Computed values

Crystal & Space group & System & Theory & Remark & Result & experiment \\
\hline
A15 V3Si & Pm-3n & - & r²SCAN & - & G 87 GPa; elastic modulus 228 GPa & Young's modulus = 213 GPa (ultrasonic) \\
RbTmW₂O₈ & P3̄m1 & - & HSE06 & 4f levels left out & calculated Eg 6.28 eV & - \\
CsSc₅Se₈ & C2/m & - & r²SCAN & - & incompressibility 43 GPa & - \\
Fe3PbSi2 & P6/mmm & - & r2SCAN with spin-orbit coupling in second variation & - & r2SCAN m_orb at the site with the largest local moment 0.074 Bohr magnetons & - \\
GdPdZn & P6̄2m & - & r²SCAN & - & mean atomic volume 19.9 Å³/atom & - \\
PdAg4Au7 & P-1 & - & r²SCAN & - & density 15.45 g/cm^3; E_compound − E_competing phases -1 meV/atom; cohesive energy (E_coh) 3.38 eV per atom; Fermi-level density of states 0.25 per eV per atom & - \\
Sr₂Zn₃Sn₆ & Cmcm & (151) surface & r²SCAN & - & work function 3.78 eV & - \\
GaAl4Sb5 & Imm2 & - & r²SCAN & - & mean atomic volume 29.3 Å³/atom & - \\
Li₃FeSiO₅ & Pna2₁ & - & r2SCAN+U & - & formation energy -2.46 eV per atom & - \\
Tm₆Ni₂Hg & Immm & (110) surface, no spin & r²SCAN & - & surface energy 1.13 J/m² & - \\
ScIn₃S₆ & I4₁/amd & - & r2SCANh & - & total magnetic moment per atom 0.00 Bohr magnetons per atom & - \\
CdPo & F4̄3m & - & r2SCAN+rVV10 & - & incompressibility 37 GPa & - \\